At the r2SCAN+rVV10 level, Cs2Rh3Nb3Te12 (P1) shows a ΔEf of -0.64 eV per atom. At the r2SCAN+rVV10 level, scandium monotelluride (#225) shows a ΔEf of -1.29 eV per atom. According to r2SCAN+rVV10, BrSV (#164) has a ΔEf of -1.14 eV per atom. At the r2SCAN+rVV10 level, RbTlSe2 (I-4m2) shows a ΔEf of -0.78 eV per atom. According to r2SCAN+D4, SbAs3S6 (P1) has a ΔEf of -0.20 eV per atom. At the GGA-PBE level, La₂Sb₄Zn (#115) shows a ΔEf of -0.80 eV per atom. At the r2SCAN+rVV10 level, AsBiFr₂Sr₂ (#51) shows a ΔEf of -0.93 eV per atom. According to r²SCAN, NaRa2CuO4 (I4/mmm) has a ΔEf of -1.89 eV per atom. At the r2SCAN+rVV10 level, Heusler MnRu₂Sb shows a ΔEf of -0.26 eV per atom. According to r²SCAN, LuN₂Zr (#166) has a ΔEf of -2.02 eV per atom. According to r²SCAN, Cs4CuNi3O8 (Amm2) has a ΔEf of -1.27 eV per atom. According to GGA-PBE, Ag₃CaMn₄O₁₂ (#204) has a ΔEf of -1.29 eV per atom. At the HSEsol level, NaGa2PTe2 (Amm2) shows a ΔEf of -0.54 eV per atom. At the r2SCAN+rVV10 level, BaC₂O₆Pb (#160) shows a ΔEf of -2.00 eV per atom. At the r²SCAN level, BeS₂Zn (#160) shows a ΔEf of -1.05 eV per atom. According to r2SCAN+U, chromium(III) arsenate (#109) has a ΔEf of -1.81 eV per atom. Experimentally, CrAsO4 (phase not stated) has a formation enthalpy of -1062.1 kJ/mol, or -1.8347 eV/atom (298.15 K). At the HSEsol level, LiScSe₂ (#164) shows a ΔEf of -1.82 eV per atom. According to GGA-PBEsol, OsO2 (P42/mnm) has a ΔEf of -0.98 eV per atom. Experimentally, it has a formation enthalpy of -295.8 kJ/mol (298.15 K, solid-electrolyte emf with DSC heat capacity). At the r2SCAN+U+rVV10 level, molybdenum pentachloride (#2) shows a ΔEf of -0.90 eV per atom. Experimentally, MoCl5 (C2/m) has a formation enthalpy of -526.9 kJ/mol (298 K). According to r²SCAN, MgNa₃NbO₅ (#5) has a ΔEf of -2.52 eV per atom. At the r²SCAN level, Ba₂O₇Pb₂Sr (#29) shows a ΔEf of -2.10 eV per atom. According to r²SCAN, IrK₂O₄Rb₂ (#12) has a ΔEf of -1.37 eV per atom. At the r²SCAN level, Ge₂Nb₃Ni₄Sb₂ (#25) shows a ΔEf of -0.35 eV per atom. At the r²SCAN level, disodium tellurite (#36) shows a ΔEf of -1.55 eV per atom. Experimentally, Na2TeO3 (P21/c) has a formation enthalpy of -1003 kJ/mol.